[DFT-PBEsol] Sc2In2AlN5 [C2/m, no. 12]: lowest zone-center optical phonon frequency (negative if imaginary) = 113.5 cm-1
[HSE06@PBE] (10-10) cinnabar-type mercury telluride surface, thickness t = 14.9 Å: calculated smallest direct gap = 1.405 eV; vs measured: bulk HgTe (F-43m): band gap = 0 eV (a semimetal, at an unstated temperature)
[DFT-PBE] (100) FeNiB2 surface [Pmn2_1, no. 31], thickness t = 6.1 Å (remark: doubtful): DOS near EF (about ±0.2 eV) = 0.574 states/eV per atom
[DFT-r2SCAN] cadmium metastannate (CdSnO3) [C2/m, no. 12], (100) slab, thickness t = 5.8 Å (remark: doubtful: it includes the strain energy of another functional's geometry): surface formation energy = 0.89 J/m^2
[PET-MAD-S 1.6 (machine-learned potential)] Al4In2P2As3Sb [Cm, no. 8]: atomic volume = 24.8 Å^3/atom
[PET-OMAD-S (machine-learned potential)] In2GaP2As [Imm2, no. 44]: atomic volume = 24.5 Å^3/atom
[PET-OMat-S (machine-learned potential)] Zr3CN [R-3], neutral C interstitial, 30-atom cell, from the pure elements: E_f = -1.33 eV
[PET-OMat-S (machine-learned potential)] hexagonal WSi2 [P6222], V substituting for W, 1 in 9: energy of substitution = -0.86 eV
[PBE+D3(BJ)] Hf3ZrSe8 [P-3m1, no. 164], I_{Se} (site 1 of 4), 12.5% I substitution: calculated gap between the highest occupied and lowest unoccupied levels = 0.000 eV
[MACE-MPA-0+D3(BJ) (machine-learned potential)] zinc metastannate (ZnSnO3) [C2/m, no. 12]: shear modulus (VRH average) = 44.93 GPa, polycrystalline Young's modulus (Hill) = 120.6 GPa
[DFT-PBEsol] ThPd2Si2 [I4/mmm], (100) surface, 6.3 Å film: electron work function = 4.17 eV
[DFT-PBE] Ta3Nb [Fm-3m], W substituting for Ta (next to 4 Nb and 4 Ta), 1 in 24: DOS near EF (about ±0.4 eV) = 1.281 states/eV per atom
[DFT-PBE] WSiC2 [P3m1], (11-20) surface, 4.6 Å film (remark: doubtful: it includes the strain energy of another functional's geometry): surface formation energy = 2.06 J/m^2
[revPBE] HfO2 [P42/nmc], (100) surface, 7.2 Å film: CBM depth below vacuum = 1.82 eV; vs measured: HfO2 (phase not stated): electron affinity = 2.5 eV
[HSEsol] titanium dioxide(B): calculated smallest direct gap = 4.460 eV; vs measured: TiO2 (anatase, I41/amd): smallest direct gap = 3.98 eV (experiment quoted from earlier work)
[DFT (LDA)] SnP2S6 [R3, no. 146], free-standing 2D crystal, 2-layer-thick film: ionisation energy = 6.37 eV
[PET-OMat-S (machine-learned potential)] Ti2HfCN2 [Imm2], (010) surface, 6.5 Å film: surface formation energy = 1.32 J/m^2
[DFT (LDA)] (111) CaF2-type cobalt disilicide surface, thickness t = 12.3 Å: electron work function = 5.19 eV; vs measured: CoSi2 (Fm-3m): work function = 4.4 eV
[DFT-PBEsol] ZrNbB4 [Immm, no. 71]: DOS near EF (about ±0.4 eV) = 0.244 states/eV per atom, orientationally averaged unscreened plasma frequency = 6.640 eV, ⟨ρλ⟩ (orientational average) = 9.626 10⁻¹⁶ Ω m², ΔH_mix relative to ZrB2 (P6/mmm) and NbB2 (P6/mmm) = -0.785 meV atom⁻¹
[DFT-PBEsol] (010) CoFe surface [Cmmm, no. 65], thickness t = 4.0 Å: total magnetic moment per atom = 2.28 μ_B/atom
[PET-OMat-S (machine-learned potential)] Tl3AsSe2S [Cm, no. 8]: atomic volume = 30.9 Å^3/atom
[DFT-PBE] TiTaMo6 [P4/mmm, no. 123], Mg_{Ti}, sublattice concentration 1/4: energy of substitution = 2.20 eV
[optB88-vdW] ZnSiN2 [P3m1], (11-20) surface, 7.6 Å film: surface formation energy = 1.22 J/m^2
[DFT-PBE] Ti3V2Si3 [P6_3/mcm, no. 193] (remark: doubtful: the average over energy may be far from the value at the Fermi level itself, and can even change the other way): DOS near EF (about ±0.4 eV) = 0.704 states/eV per atom
[DFT-r2SCAN] Hf4Ti4C5 [C2/m, no. 12]: atomic volume = 13.7 Å^3/atom
[DFT-PBE] In2SSe, sheet (remark: doubtful): ionisation energy = 6.23 eV
[revPBE] CsCl-type LaZn: DOS near EF (about ±0.4 eV) = 0.926 states/eV per atom
[DFT-r2SCAN] (11-20) SnSiGe2 surface [P3m1, no. 156], hydrogen-terminated film, 4.1 Å thick: ionisation energy = 5.60 eV
[DFT-PBEsol] (010) FeCoAs2 surface [Pmn2_1, no. 31], thickness t = 10.4 Å (remark: doubtful): electron work function = 4.78 eV
[r2SCAN+D3(BJ)] bismuth bromide (BiBr3) [C2/m, no. 12]: E_form = -1.03 eV atom⁻¹; vs measured: BiBr3 (P21/c): formation enthalpy = -0.715 eV per atom (at 298 K)
[DFT-PBEsol] AlBNSb [P3m1]: calculated band gap Eg = 0.00 eV
[WC] wurtzite ZnSe [P63mc], (10-10) surface, 10.3 Å film (remark: doubtful: it includes the strain energy of another functional's geometry): surface formation energy = 0.43 J/m^2; vs measured: ZnSe (F-43m): surface energy = 0.6 J/m² ((110) face, fracture energy, fracture experiments)